First-principles data

Q: What does HSE give for Hg2Te3O8 (No. 15)?
A: The high-frequency relative permittivity is 3.68, the lowest optical phonon frequency at Γ is 24 cm^-1 and the wavenumber of the highest vibrational mode at the Brillouin zone center with TO–LO splitting is 782 cm^-1.

Task: estimate the r²SCAN+rVV10 result for KInSnTe4 (I222).
Answer: mass density 4.85 g/cm^3, decomposition energy ΔEd (compound minus competing phases) 22 meV atom⁻¹ and cohesive energy (E_coh) 3.00 eV per atom

Task: estimate the r²SCAN result for LaCu2Sb2 (No. 129).
Answer: theoretical band gap 0.00 eV

Task: estimate the r²SCAN with spin-orbit coupling result for Ir2Te2IBr (No. 25).
Answer: band gap calculated with r2SCAN including spin-orbit coupling 0.00 eV

Q: What does r²SCAN+rVV10 with independent particles and r²SCAN+rVV10's gap give for defect chalcopyrite zinc indium telluride?
A: The high-frequency dielectric constant ε∞ in the independent-particle approximation is 9.31 and the polarization anisotropy of the absorption onset is 0.08 eV.

Task: estimate the HSE result for Rb2PbCr2O8 (No. 166).
Answer: theoretical band gap 3.62 eV

Q: What does r²SCAN+D4 give for GaAlBr4 (No. 88)?
A: The magnetization M is 0.00 μB per atom.

Task: estimate the HSE result for Bi2PoSe2 (R-3m).
Answer: theoretical direct band gap 0.83 eV

Q: What does r²SCAN give for LiMg3Pd4Sb4 (P-43m)?
A: The mass density is 6.70 g/cm^3, the decomposition energy ΔEd (compound minus competing phases) is 14 meV atom⁻¹, the cohesive energy (E_coh) is 3.41 eV per atom and the total DOS at the Fermi energy is 0.36 per eV per atom.

Task: estimate the r²SCAN+rVV10 result for Hg2Zn2TeSe3 (No. 5).
Answer: volume per atom 26.8 A^3/atom

Q: What does r²SCAN+rVV10 give for TlBSe3 (No. 9)?
A: The ΔEf is -0.29 eV per atom.

Q: What does r²SCAN give for lithium silicofluoride (No. 162) (spin-restricted)?
A: The volume per atom is 9.0 A^3/atom.

Task: estimate the r²SCAN result for CsMoAsO6 (Pnma).
Answer: mass density 5.38 g/cm^3, decomposition energy ΔEd (compound minus competing phases) 28 meV atom⁻¹ and cohesive energy (E_coh) 4.75 eV per atom

Q: What does HSE give for LuCuS2 (No. 160)?
A: The theoretical direct band gap is 3.19 eV.

Task: estimate the isotropic Eliashberg theory in r²SCAN result for Pt4Zn3Ge5 (P-43m).
Answer: r2SCAN-based critical temperature within the isotropic Migdal–Eliashberg formalism 3.4 K

Q: What does r²SCAN+rVV10 give for RbB2F7 (No. 113)?
A: The ΔEf is -3.17 eV per atom.

Q: What does DD-r²SCANH with spin-orbit coupling give for CsAu3S2 (No. 164)?
A: The theoretical band gap is 2.88 eV.

Task: estimate the r²SCAN result for In4SiP (No. 164).
Answer: magnetization M 0.00 μB per atom

Task: estimate the HSE result for CaCu4P2 (R-3m).
Answer: ΔEf -0.50 eV per atom

Task: estimate the DD-RSH-CAM with spin-orbit coupling result for Hg2P2O7·2H2O (No. 2).
Answer: theoretical smallest vertical gap relative to the band gap Eg, both from DD-RSH-CAM 0.07 eV

Task: estimate the phonons alone in PBEsol, at 300 K result for YbZnGaH (No. 129).
Answer: electron mean free path λ (300 K) 7.3 nm

Q: What does a learned potential, on a structure that the potential relaxed and DFT didn't give for Li2YPd2Be3 (No. 166)?
A: The volume after relaxation with a machine-learning interatomic potential instead of DFT is 13.94 A^3/atom, the MLFF formation energy E_form of the MLFF-optimised structure without DFT re-optimisation is -0.309 eV per atom and the machine-learned force field energy above the hull of competing phases (MLFF-optimised geometry, not optimised by DFT) is 134 meV atom⁻¹.

Q: What does anisotropic Eliashberg theory in PBEsol give for LiPtZnAl (F-43m)?
A: The anisotropic Eliashberg Tc is 0.1 K.

Q: What does HSE give for LaBeO(BO3) (No. 143)?
A: The theoretical direct band gap is 5.13 eV.

As measured, TlBiP2S6 (P21) has an optical gap of 1.81 eV (at 298 K, by diffuse reflectance).
Task: estimate the HSE06 with spin-orbit coupling result for TlBiP2S6 (No. 4).
Answer: bandgap calculated using HSE06 with SOC 1.69 eV, HSE06 spin splitting at the valence band maximum 1 meV, Rashba parameter at the valence band maximum (HSE06) 0.07 eV Å, HSE06 share of the spin texture along one axis near the VBM 97 %, HSE06 overall share of valence-band-edge spins along a single axis 97 % and CBM spin splitting (HSE06) 268 meV

Task: estimate the r²SCAN, of the electrons alone, at long wavelengths result for sodium aluminum tetrafluoride (No. 62).
Answer: RI 1.360 and Δn 0.009

Task: estimate the r²SCAN+rVV10 result for BaMg4Pt (No. 63).
Answer: theoretical band gap 0.00 eV

Q: What does r²SCAN give for Rb3Nb(O2)4 (I-42m)?
A: The ΔEf is -1.53 eV per atom.

Task: estimate the r²SCAN+D3 result for beta-antimony(III) bromide.
Answer: hole effective mass in the heaviest direction 4.267 m₀, separation ΔE between the top valence band and the next lower band at the hole band edge 0.00 eV, mean effective mass ratio max(me*, mh*)/min(me*, mh*) 1.77 and max(⟨me*⟩, ⟨mh*⟩) 1.90 m₀

As measured, InF3 (R-3c) has a band gap of 8.2 eV.
Task: estimate the HSE result for indium trifluoride (No. 221).
Answer: theoretical direct band gap 6.89 eV

Task: estimate the r²SCAN+rVV10 result for BiBrF2 (No. 59).
Answer: magnetization M 0.00 μB per atom

Task: estimate the r²SCAN, from the optical spectrum result for Heusler YAu2In (Fm-3m).
Answer: intraband plasma frequency 6.39 eV